First-principles data

Compound; Symmetry; System; Functional; Remark; Compression modulus [GPa]; measured
tetragonal Zn₂GeSnAs₄; I4̄2m; -; MACE-MPA-0 (machine-learned potential); -; 60; -
tetragonal Fe₅BGe₂; I4/mcm; using the Fe₅BSi₂ cell parameters; r2SCAN meta-GGA; -; 250; -
TiMo8; I4/mmm; -; EAM (force field); -; 239; -
tetragonal SrCrFeP₂; I4̄m2; -; r2SCAN meta-GGA; -; 85; -
rock salt strontium oxide; -; -; r2SCAN meta-GGA; -; 94; bulk modulus = 91.2 GPa
cubic Mn₄FeRu₃Ni₄In₄; P4̄3m; -; MACE-MPA-0 (machine-learned potential); -; 138; -
Ir2CoRuSi2; P3m1; -; PET-OMat-S (machine-learned potential); -; 230; -
Co3RhAl4; Im-3m; -; DFT (PBEsol); -; 197; -
tetragonal ScAsS₄; I4̄; -; HSE06 hybrid DFT; doubtful: it relaxed to a cell whose proportions differ from the given one's by over 8%; 11; -
orthorhombic Ti₂TaVGe₂; Immm; -; DFT (PBEsol); -; 161; -
trigonal Ni₂Al₃; P3̄m1; using the Rh₂Al₃ cell parameters; DFT (PBEsol); -; 81; -
hexagonal YZnGa; P6̄m2; -; PET-OMAD-S (machine-learned potential); -; 73; -
tetragonal HfTi₂Zn₃; P4/mmm; -; r2SCAN meta-GGA; -; 124; -
Cs2SrCdSb2; P-4m2; -; DFT (PBEsol); -; 19; -
tetragonal CrMoO₆; P4/mmm; -; SevenNet-l3i5 (machine-learned potential); -; 155; -
Mo3RuIrPt; Amm2; -; PET-OMat-S (machine-learned potential); -; 258; -
Cd2Hg3Te5; I-4m2; -; DFT (PBEsol); -; 42; -
Mg4ZnSeTe4; Cm; -; r2SCAN meta-GGA; -; 42; -
rhombohedral InGaMgSe₄; R3m; -; r2SCAN meta-GGA; -; 40; -
platinum (Pt); -; -; EAM (force field); -; 281; bulk modulus = 276 GPa (fcc)
orthorhombic Zr₂Ti₄FeAs₂; Amm2; -; SevenNet-0 (machine-learned potential); -; 122; -
WRu2Zn; Fm-3m; -; HSEsol; -; 308; -
tetragonal W₈Re; I4/mmm; -; GFN1-xTB (tight binding); -; 260; -
tetragonal Mg₂SnSiAs₄; I4̄2m; -; PET-MAD-S 1.6 (machine-learned potential); -; 56; -
hexagonal VMoN₂; P6̄m2; -; r2SCAN meta-GGA; -; 361; -
monoclinic Tl₂YBiS₄; P2/m; using the K₂YBiS₄ cell parameters; r2SCAN meta-GGA; -; 50; -
Fr3RbCu4; Pmmm; -; DFT (PBEsol); -; 11; -
hexagonal WTaS₄; P6̄m2; -; rev-vdW-DF2; -; 58; -
hexagonal LiBa₂AgP₂; P6̄m2; -; r2SCAN meta-GGA; -; 49; -
rhombohedral cobalt(III) selenide (Co₂Se₃); R3̄; -; PET-OMat-S (machine-learned potential); -; 69; -
tetragonal La₂Pt₂In; P4/mbm; -; DFT (PBEsol); -; 93; -
Cs2CdF4; I4/mmm; -; r2SCAN meta-GGA; -; 39; -